DFT results

We ran PBEsol0 on YScGaN<sub>3</sub> in No. 156 (under biaxial strain of +1.5% in the (0001) plane) and found that its theoretical band gap is 2.57 eV.
When Ba<sub>2</sub>SnPbO<sub>6</sub> in No. 123 is calculated with MACE-MPA-0 (machine-learned potential), the elastic constant C44 is 59.01 GPa, the Poisson's ratio (Hill average) is 0.258, the longitudinal speed of sound in a polycrystal is 5.196 km/s, the transverse speed of sound in a polycrystal is 2.966 km/s and the elastic Debye temperature is 392.8 K.
When Y<sub>3</sub>Sc<sub>4</sub>N<sub>7</sub> in No. 166 (R-3m-type order, 14% pairs of dissimilar atoms) is calculated with r²SCAN, the density is 5.059 g/cm³, the mean distance to the nearest neighbour is 2.331 Å, the lattice constant a is 3.306 Å and the lattice constant c is 56.66 Å.
We ran PBEsol on ZrTaTi2Si4 in Pmm2 (at 9 GPa) and found that its longest distance from Ta to its first shell of neighbours is 2.921 Å and its change in volume is -6.277 %.
We ran HSE06@PBE on Ga7AlAs8 in Cm (+2% biaxial strain in the (100) plane) (remark: doubtful: the step to a band edge, which was taken from another method's bands, may not hold here) and found that its theoretical band gap is 0.00 eV.
Experimentally, unstrained Fe0.5Ni0.5 (alloy, Fm-3m) has an ordered moment of 2.6 μB (for Fe, neutron diffraction and magnetometry). When L10 FeNi (under biaxial strain of +1% in the (001) plane) is calculated with PW91, the density of states within about 0.2 eV of the Fermi level is 0.624 states/eV per atom, the mean Fermi velocity is 4.660 10⁵ m/s, the spin polarisation near the Fermi level is -38.43 % and the largest spin moment on one atom is 2.620 μB.
We ran LDA on Mo<sub>3</sub>SnTe<sub>8</sub> in No. 25 (+4.5% [100]/[001] shear strain) and found that its density of states within about 0.4 eV of the Fermi level is 0.384 states/eV per atom, its energy relative to the unstrained cell is 6.296 meV/atom and its shear stress is 1.748 GPa.
As measured, MoS2 (P63/mmc) has a highest zone-centre phonon of 470 cm⁻¹ (300 K, infrared reflectivity). When 3R-MoS2 in R3m is calculated with rVV10 (remark: without LO-TO splitting), the highest zone-center phonon is 441 cm-1.
When ordered Sr<sub>0.5</sub>Ba<sub>0.5</sub>ZrO<sub>3</sub> in No. 225 is calculated with MACE-MPA-0 (machine-learned potential), the formation energy is -3.36 eV/atom.
We ran MEAM (force field) on iron palladium (FePd) in No. 194 (under biaxial strain of -1% in the (0001) plane) and found that its energy relative to the unstrained cell is 2.754 meV/atom and its mean in-plane stress, positive in tension is -3.328 GPa.
We ran PBE0@PBE on Na<sub>2</sub>MgGeO<sub>4</sub> in No. 12 and found that its theoretical band gap is 5.28 eV.
When ordered W<sub>0.25</sub>Mo<sub>0.75</sub>S<sub>1.25</sub>Se<sub>0.75</sub> in No. 6 (+6.75% [010]/[001] shear strain) is calculated with GW (G₀W₀@PBE), the theoretical smallest direct gap is 1.621 eV.
When ZnVO3 in Cmcm is calculated with MACE-MPA-0 (machine-learned potential), the shear modulus (Hill average) is 24.15 GPa, the Young's modulus (Hill average) is 67.44 GPa, the Poisson's ratio (Hill average) is 0.396, the longitudinal speed of sound in a polycrystal is 6.147 km/s, the transverse speed of sound in a polycrystal is 2.550 km/s and the elastic Debye temperature is 350.7 K.
We ran LDA on ScLa<sub>2</sub>InO<sub>6</sub> in No. 146 and found that its hole mass (harmonic mean over directions) is 1.470 m_e.
We ran PBEsol on vanadium monoboride (VB) in No. 225 and found that its density of states at the Fermi level is 0.263 states/eV per atom and its mean Fermi velocity is 4.422 10⁵ m/s.
We ran PBEsol on WTiO<sub>4</sub> in No. 65 (ε_[010] = +1.6%, uniaxial) and found that its density of states within about 0.2 eV of the Fermi level is 0.584 states/eV per atom, its energy relative to the unstrained cell is 3.411 meV/atom and its uniaxial stress, positive in tension is 6.529 GPa.
When Ca<sub>2</sub>TiSnO<sub>6</sub> in No. 25 is calculated with PBE (remark: doubtful), the hole mass (harmonic mean over directions) is 1.562 m_e.
In the lab, unstrained NaBr (rock-salt, Fm-3m) shows a band gap of 7.5 eV (approximate). We ran HSE06 on NaCl-type sodium bromide (under biaxial strain of +3% in the (001) plane) and found that its theoretical band gap is 5.28 eV.
When CoPtAl<sub>5</sub> in No. 8 is calculated with MACE-MPA-0 (machine-learned potential), the formation energy is -0.37 eV/atom.
We ran PBEsol on ordered TiNbSi<sub>1.25</sub>Ge<sub>0.75</sub> in No. 6 and found that its density of states within about 0.4 eV of the Fermi level is 0.551 states/eV per atom.
We ran r²SCAN0 on TlAlH<sub>4</sub> in No. 123 and found that its theoretical smallest direct gap is 4.897 eV.
We ran PBEsol on MgNi2In in Fm-3m (on the lattice of MgAg2In) and found that its lowest optical phonon at the zone centre (negative if imaginary) is 48.03 cm⁻¹.
When CaPbF<sub>4</sub> in No. 129 is calculated with PET-MAD-S 1.6+D3(BJ) (machine-learned potential), the lowest optical phonon at the zone centre (negative if imaginary) is -95.77 cm⁻¹.
When Cs2ThF6 in P-62m is calculated with SevenNet-0 (machine-learned potential), the formation energy is -3.56 eV/atom.
When MgBeO<sub>2</sub> in No. 156 (ε_[1-100] = +0.5%, uniaxial) is calculated with HSE06@PBE, the theoretical band gap is 6.28 eV.
We ran PET-OMat-S (machine-learned potential) on ordered Sn<sub>0.5</sub>Ge<sub>0.5</sub>Te in No. 166 (under biaxial strain of +0.8% in the (0001) plane) and found that its volume is 30.1 Å³/atom.
When elpasolite Rb<sub>2</sub>KInF<sub>6</sub> is calculated with r²SCAN, the formation energy is -2.99 eV/atom.
We ran PBE on ordered Cd<sub>0.5</sub>Zn<sub>0.5</sub>S in No. 156 (under biaxial strain of +1.2% in the (0001) plane) and found that its lattice constant a is 4.050 Å, its lattice constant c is 6.562 Å, its density is 4.309 g/cm³, its mean distance to the nearest neighbour is 2.419 Å, its shortest distance from Zn to its first shell of neighbours is 2.354 Å and its longest distance from Zn to its first shell of neighbours is 2.439 Å.
We ran GLLB-SC on Ga<sub>2</sub>AlP<sub>3</sub> in No. 156 (using the Ga<sub>2</sub>AlAs<sub>3</sub> cell parameters) and found that its theoretical band gap is 2.12 eV.
We ran PBEsol on FeGa3 in P42/mnm (+1.2% biaxial strain in the (001) plane) and found that its hole mass (harmonic mean over directions) is 0.924 m_e, its energy relative to the unstrained cell is 2.663 meV/atom and its mean in-plane stress, positive in tension is 2.283 GPa.
We ran HSE03 on Ga<sub>2</sub>NP in No. 187 (using the Al<sub>2</sub>NP cell parameters) and found that its theoretical band gap is 0.00 eV.
When TiNi<sub>2</sub>Au in No. 225 is calculated with LDA, the density of states within about 0.2 eV of the Fermi level is 1.019 states/eV per atom and the mean Fermi velocity is 3.119 10⁵ m/s.